Computed values

AgK$_{5}$Se$_{3}$ (P$\bar{6}$2m)
functional: PBE+D3(BJ)
volume: 35 Å³/atom

CN$_{2}$Ta$_{3}$ (Amm2), (001)-plane biaxial strain: -1.2%
functional: DFT (PBEsol)
volume: 11 Å³/atom

Co2NiSi6 (I4/mmm), +1% uniaxial strain along [100]
functional: DFT (r2SCAN)
volume: 13 Å³/atom

Ga$_{4}$SSe$_{3}$ (P3m1)
functional: PBE+D3(BJ)
volume: 24 Å³/atom

Sb$_{2}$SrV (I4/mmm)
functional: DFT (PBEsol)
volume: 26 Å³/atom

rhombohedral BaTiO3 (R3m)
functional: rigid-ion Morse (force field)
remark: doubtful
volume: 13 Å³/atom
experiment: volume = 12.84 Å³/atom (diffraction)

BrHg (I4/mmm), under uniaxial strain of -0.8% in the [100] direction
functional: rev-vdW-DF2
volume: 31 Å³/atom
experiment: unstrained BrHg (I4/mmm): volume = 30.00 Å³/atom (diffraction)

Mg$_{3}$Sn (Pm$\bar{3}$m)
functional: revPBE
volume: 23 Å³/atom

FeMg$_{2}$Mo$_{2}$O$_{8}$ (Cmce)
functional: PBE+U
volume: 12 Å³/atom

Al$_{7}$MoRh$_{3}$W (P312)
functional: MACE-MPA-0 (machine-learned potential)
volume: 15 Å³/atom

CaCdPtSn (Amm2), (010)-plane biaxial strain: +3%
functional: MACE-MPA-0 (machine-learned potential)
volume: 23 Å³/atom

In2GaAlO6 (R3)
functional: SevenNet-0 (machine-learned potential)
volume: 11 Å³/atom

anatase O$_{2}$Ti, C2/c symmetry prior to optimization
functional: DFT (r2SCAN)
volume: 11 Å³/atom
experiment: volume = 11.36 Å³/atom (diffraction)

AuNi$_{2}$Sn (P4/mmm), (001)-plane biaxial strain: +2.4%
functional: DFT (LDA)
volume: 14 Å³/atom

AgAu$_{4}$GaLa$_{2}$ (R$\bar{3}$m)
functional: MACE-MPA-0 (machine-learned potential)
volume: 23 Å³/atom

double perovskite Ba2CoMoO6
functional: MACE-MPA-0 (machine-learned potential)
volume: 14 Å³/atom
experiment: volume = 13.22 Å³/atom (diffraction)

Li$_{2}$NbS$_{6}$Ta (R$\bar{3}$), under uniaxial strain of -1% in the [0001] direction
functional: DFT (PBEsol)
volume: 18 Å³/atom

CrPtS$_{4}$ (P2/m)
functional: rVV10
volume: 18 Å³/atom

Ni2AlAs (Pmc21), -3% biaxial strain in the (010) plane
functional: DFT (PBE)
volume: 13 Å³/atom

cubic Laves phase HfV$_{2}$
functional: DFT (r2SCAN)
volume: 16 Å³/atom
experiment: volume = 16.54 Å³/atom (diffraction)

FeLi$_{5}$O$_{16}$Ti$_{6}$ (Pm)
functional: PBE+U
volume: 11 Å³/atom

Sb2PI (P3m1), at 3 GPa
functional: r2SCAN+D3(BJ)
volume: 27 Å³/atom

wolframite-type NiO$_{4}$W, ferromagnetically ordered
functional: vdW-DF
volume: 11 Å³/atom
experiment: NiO4W (P2/c): volume = 10.65 Å³/atom (diffraction)

LiPbSn (P6$_{3}$/mmc)
functional: DFT (r2SCAN)
volume: 26 Å³/atom